DFT results

## MnCu4Sn (#8)
PBEsol results
N(E) within ~0.4 eV of E_F: 0.291 states/eV per atom
highest spin moment of any atom: 3.978 Bohr magnetons
expt.: MnCu4Sn (F-43m): ordered moment = 4.7 μB (for Mn, at 22 K, by neutron diffraction)

## La2Ni4GeP3 (Cmm2)
LDA results
N(E) within ~0.4 eV of E_F: 0.529 states/eV per atom

## yttrium hexaboride (#221), Gd on the Y site (Gd_Y), 1 in 8
HISS results
N(E) within ~0.4 eV of E_F: 0.105 states/eV per atom
near-E_F spin polarization: -0.43 %
net spin magnetic moment per cell: 7.047 Bohr magnetons
highest spin moment of any atom: 7.051 Bohr magnetons

## Y5NiPb3 (#193), neutral Y-on-Pb antisite defect (Y_Pb), 36-atom cell
optB88-vdW results
N(E) within ~0.4 eV of E_F: 0.840 states/eV per atom

## Ti4Zr2C5 (C2/m), Na substituting for Zr, 1 in 6
HSE06 results
N(E) within ~0.4 eV of E_F: 0.275 states/eV per atom

## uranium trisilicide (#221)
LDA+U+SOC results
N(E) within ~0.4 eV of E_F: 0.896 states/eV per atom

## Pd2NiSn4 (#166)
HSE06 results
N(E) within ~0.4 eV of E_F: 0.297 states/eV per atom

## PtNi2CuAl4 (#47)
AM05 results
N(E) within ~0.4 eV of E_F: 0.323 states/eV per atom